## Ba8Sr7ZrO4(O2)14 (P1)
DFT (r2SCAN) results
shear modulus μ: 31 GPa
Young's modulus (Y): 81 GPa

## Sc4Te5(31-2) surface (#12)
DFT (r2SCAN) results
surface formation energy: 0.35 J/m²

## Pt3P2S8 (P-3m1)
DFT (r2SCAN) results
shear modulus μ: 7 GPa
Young's modulus (Y): 18 GPa

## Pb6GeO8 (#216), bands: hse06, direction: fastest, kelvin: 300, field: 100, length: 50
ensemble Monte Carlo (on r2SCAN's valleys corrected by HSE06) results
remark: with imaginary phonons left out
maximum of the electron velocity–field curve: 0.95 10⁷ cm/s
electric field to reach 90% of the maximum electron drift velocity: 280 kV/cm
electron drift velocity under an applied field of 100 kV/cm: 0.51 10⁷ cm/s
average electron energy at 100 kV/cm: 0.055 eV
average electron transit velocity for the first 50 nm traveled in a 100 kV/cm field: 0.50 10⁷ cm/s
μe along the field (Monte Carlo): 66 cm²/Vs

## BaGa2As2 (#14)
r2SCAN+rVV10, with faces that a learned potential relaxed and DFT didn't results
energy of formation of a 5 nm nanocrystal based on surface slabs optimised with an ML potential instead of DFT: -0.679 eV atom⁻¹

## Ca3CuAg (P21/m), (101) surface
r2SCAN+rVV10 results
work function Φ: 2.64 eV

## Ca3CoRhO6 (#167)
DFT (r2SCAN) results
crystal density: 4.85 g/cm³
ΔE vs. competing phases: 53 meV/atom
cohesive energy: 5.31 eV atom⁻¹

## tetragonal PdS(121) surface
RPBE results
remark: on (121), O next to Pd, H to S
DFT-RPBE H2O dissociation barrier starting from the gas-phase molecule: 0.53 eV
DFT-RPBE H2O dissociation barrier relative to the adsorbed molecule: 1.04 eV
H2O dissociation TS energy (RPBE): 0.525 eV
final-state energy EFS for H2O dissociation (adjacent fragments, RPBE): 0.19 eV

## Ra2HoAsO6 (#225)
hybrid DFT (HSE06) results
remark: 4f levels left out
calculated band gap: 4.82 eV

## Tl2GeTeO6 (#146), N interstitial
the study of a defect in DD-RSH-CAM (with r2SCAN+rVV10's lattice and size correction) results
EC − ED (DD-RSH-CAM): 3.49 eV
EA − E_VBM of the defect (DD-RSH-CAM): 2.23 eV
DD-RSH-CAM depth of the defect's deepest level from the nearer band edge: 1.74 eV

## SbSiTe3 (#148)
hybrid DFT (HSE06) results
calculated direct band gap: 0.98 eV
calculated band-gap energy (incl. SOC): 0.71 eV
experiment: band gap 0.6 eV (powder, optical absorption edge)

## pyrochlore Sc2Si2O7 (Fd-3m), interstitial N
r2SCAN, against HSE06's band edges results
donor depth below Ec: 3.85 eV
acceptor level above the VBM: 2.59 eV
depth ΔE of the deepest defect level from the closer of Ec and Ev: 2.59 eV